{"compound": "AlGa2InO6", "space_group": "R3", "system": "under biaxial strain of +0.75% in the (0001) plane", "method": "HSE06@PBE", "remark": "doubtful: the k-points may have missed a band edge, or a crossing of bands", "computed band gap [eV]": 3.88}
{"compound": "ordered Na2S0.5Se0.5", "space_group": "P4/mmm", "system": "(001)-plane biaxial strain: +2%, cell clamped out of plane", "method": "GW (G0W0 from PBE)", "computed band gap [eV]": 3.76}
{"compound": "AuHO2", "system": "two-dimensional structure, uniaxially strained by +1.5% along a shortest lattice vector, transverse dimensions unchanged", "method": "PBE0@PBE", "computed band gap [eV]": 3.62}
{"compound": "ordered Ge1.5Si1.5N4", "space_group": "Pm", "system": "under biaxial strain of +1% in the (100) plane", "method": "optB88-vdW", "computed band gap [eV]": 2.84}
{"compound": "MgCdSTe", "space_group": "R3m", "method": "PBE", "computed band gap [eV]": 0.76}
{"compound": "V3Nb3As2", "space_group": "R32", "method": "r²SCAN", "computed band gap [eV]": 0.00}
{"compound": "Pd2Co2Fe3", "space_group": "R3m", "method": "LDA", "computed band gap [eV]": 0.00}
{"compound": "Ge2N2O", "space_group": "Cmc2_1", "method": "LDA", "computed band gap [eV]": 2.71}
{"compound": "ordered W0.5Mo0.5S2", "system": "two-dimensional structure, in-plane strain: +0.75%, biaxial", "method": "RPBE", "computed band gap [eV]": 1.50}
{"compound": "AlLaO3", "space_group": "R3m", "system": "using the InAlO3 cell parameters", "method": "vdW-DF", "computed band gap [eV]": 1.78, "lab value": "unstrained AlLaO3 (rhombohedral perovskite, R-3c): band gap = 5.5 eV (single crystal, 300 K, VUV optical absorption)"}
{"compound": "Sb2Ge2Se2S3", "space_group": "P3m1", "method": "HSE06", "computed band gap [eV]": 0.54}
{"compound": "ReSnS4", "space_group": "P-6m2", "system": "uniaxial strain ∥ [1-100]: +3%, transverse dimensions constant", "method": "optB88-vdW", "computed band gap [eV]": 0.00}
{"compound": "PbTiSr2O6", "space_group": "Amm2", "system": "at 6 gigapascals", "method": "HSEsol", "computed band gap [eV]": 2.22}
{"compound": "YSc2In2N5", "space_group": "R3m", "system": "+1.5% uniaxial strain along [11-20], other dimensions held", "method": "PBEsol", "computed band gap [eV]": 1.18}
{"compound": "cubic Laves phase Al2Lu", "space_group": "Fd-3m", "method": "rSCAN", "computed band gap [eV]": 0.00, "lab value": "band gap = 0 eV (a metal, no gap)"}
{"compound": "Ga2PAs", "space_group": "Pmc21", "system": "+3.6% uniaxial strain along [010], other dimensions held", "method": "PBE", "computed band gap [eV]": 0.49, "lab value": "unstrained GaP0.5As0.5 (alloy, F-43m): band gap = 2.05 eV"}
{"compound": "Na2S", "space_group": "Pnma", "method": "HSE03", "computed band gap [eV]": 3.04}
{"compound": "corundum-type In2S3", "system": "under biaxial strain of +2% in the (10-10) plane", "method": "PBE", "remark": "doubtful: the gap is so narrow that the bands may be crossed or inverted", "computed band gap [eV]": 0.05, "lab value": "unstrained In2S3 (beta, tetragonal, I41/amd): band gap = 2.0 eV (single crystal, optical absorption)"}
{"compound": "1T-TiSe2", "space_group": "P-3m1", "method": "PBE+D2", "computed band gap [eV]": 0.00, "lab value": "band gap = 0.08 eV (1T, normal state (1x1x1), 300 K, ARPES)"}
{"compound": "α-Ga2O3", "space_group": "R-3c", "system": "uniaxially strained by +1.5% along [1-100]", "method": "HSE06@PBE", "computed band gap [eV]": 4.30, "lab value": "unstrained Ga2O3 (α, corundum, R-3c): band gap = 5.1 eV"}
{"compound": "ordered Ge0.75Si0.25O2", "space_group": "P2", "system": "under biaxial strain of -0.75% in the (100) plane", "method": "HSE06@PBE", "computed band gap [eV]": 4.59}
{"compound": "wurtzite AlSb", "space_group": "P63mc", "system": "+1.2% biaxial strain in the (0001) plane", "method": "HSE06@PBE", "computed band gap [eV]": 1.33, "lab value": "unstrained AlSb (phase not stated): band gap = 1.6 eV (indirect, approximate absorption edge, optical absorption)"}
{"compound": "GeSnSSe", "space_group": "Amm2", "system": "at 6 gigapascals", "method": "WC", "computed band gap [eV]": 0.00}
{"compound": "V6PN2", "space_group": "P312", "method": "MS2", "computed band gap [eV]": 0.00}